When Ti2NiPd [No. 59] is calculated with DFT-r2SCAN, the formation energy per atom is -0.42 eV atom⁻¹.
We ran DFT-r2SCAN on Hf5Bi3N [No. 193] and found that its net spin moment is 0.00 μB/atom.
When Y3ScO6 [No. 148] is calculated with r2SCANh, the calculated band gap E_g is 6.04 eV.
In the lab, PbSiO3 (phase not stated) shows a formation enthalpy of -1145.7 kJ/mol (298 K). When PbSiO3 [No. 221] is calculated with DFT-r2SCAN, the formation energy per atom is -1.96 eV atom⁻¹.
When TbN [No. 225] is calculated with DFT-HSE06 (remark: 4f levels left out), the calculated lowest direct bandgap is 1.11 eV.
We ran r2SCAN+rVV10 on HfTi2N3Cl3 [No. 41] and found that its mean atomic volume is 18.8 Å³/atom.
We ran DFT-r2SCAN on BaZnPb [P63/mmc] and found that its D_calc is 6.87 g cm⁻³, its formation energy with respect to competing phases is 18 meV per atom, its cohesive energy per atom is 2.66 eV atom⁻¹ and its total DOS at the Fermi energy is 0.14 per eV per atom.
We ran DFT-r2SCAN on Mn4O3 [No. 111] and found that its formation energy per atom is -1.58 eV atom⁻¹.
We ran r2SCAN+D4 on AgPaSe3 [No. 63] and found that its mean atomic volume is 24.0 Å³/atom.
When CsRbZrF6 [No. 186] is calculated with DFT-r2SCAN, the D_calc is 4.04 g cm⁻³, the formation energy with respect to competing phases is 22 meV per atom and the cohesive energy per atom is 5.04 eV atom⁻¹.
We ran diffusion Monte Carlo on cohesion (with LDA's fixed nodes) on RbCaAsO4 [No. 63] and found that its DMC atomization energy per atom is 4.69 eV atom⁻¹.
Experimentally, UB2 (P6/mmm) has a shear modulus of 145.5 GPa (polycrystal, resonant ultrasound) and a Young's modulus of 316.3 GPa (polycrystal, resonant ultrasound). When AlB2-type UB2 is calculated with DFT-r2SCAN, the shear modulus μ is 213.7 GPa and the elastic modulus is 476 GPa.